First-principles data

Compound  Symmetry  Functional  Atomic volume [Å^3/atom]  expt.
SrLa5BiSe7  P1  r²SCAN  28.3  -
Bi3 Ca7 O2  Cmmm, no. 65  r2SCAN+rVV10  24.5  -
In1 Na1 P4 Sn2  I-4, no. 82  r²SCAN  26.4  -
BiAlSe2  R-3m  r²SCAN  25.1  -
Co2 Mn1 Sb2 V1  P-4m2, no. 115  r²SCAN  16.3  -
As3 Ga3 Si2  R3m, no. 160  r²SCAN  22.1  -
Hf1 Lu1 Nb3 O20 W3  Cmm2, no. 35  r2SCAN+rVV10  13.1  -
LaAsSe  Pnma  r2SCAN+rVV10  25.5  -
Mg2 S4 Sn1  Cmmm, no. 65  r2SCAN+rVV10  20.1  -
ordered RuGe0.4375Si0.5625  R3, no. 146  r²SCAN  13.6  -
CdBeSi2N4  Pmn21  r2SCAN+rVV10  10.0  -
FeRh15O24  R3  r2SCAN+U  10.6  -
SnTa2O6  C2/c  HSEsol  12.7  SnTa2O6 (Cc): volume 12.85 Å³/atom (diffraction)
Hf2 N3 Nb3 O9 Ti1  P2_1, no. 4  HSE06  10.5  -
Cu3 Ga1 Te4  I-42m, no. 121  r2SCAN+rVV10  25.6  -
Al4 O11 V2  P-1, no. 2  r2SCAN+D4  13.7  -
Be2 W1  P6_3/mmc, no. 194  r²SCAN  10.4  -
YIrSeS2  Pnma  HSE06+D3  18.1  -
Ga1 Ge1 N3 Zn1  C222_1, no. 20  r²SCAN  11.3  -
B3 Nb1 W5  Ima2, no. 46  r2SCAN+rVV10  12.4  -
Ti2InN MAX phase  -  PBEsol  14.0  -
Ca1 H3 K1  Pnma, no. 62  r²SCAN  17.5  -
β-PbO  Pbcm  r²SCAN  20.5  volume 19.30 Å³/atom (diffraction)
LiNiO2  C2/m  HSE06  8.3  -
Ba6 Co1 O18 Sc2 Ta3  R-3m, no. 166  r2SCAN+rVV10  14.0  -
B4 Ti1 W1  Immm, no. 71  r²SCAN  8.6  -
KBiTi2O6  Amm2  r²SCAN  12.3  -
half-Heusler MgPtSn  -  PBEsol  20.6  -
Al2 Li4 Nb4 O25 Ti5  P1, no. 1  r²SCAN  11.7  -
Ga1 Ir1 Se3  P-3m1, no. 164  r2SCAN+rVV10  22.1  -
Cl5 H1 W2  Cm, no. 8  r2SCAN+U+rVV10  22.5  -
Cu1 F6 Sn1  P-1, no. 2  r2SCAN+U  13.1  volume 13.44 Å³/atom (diffraction)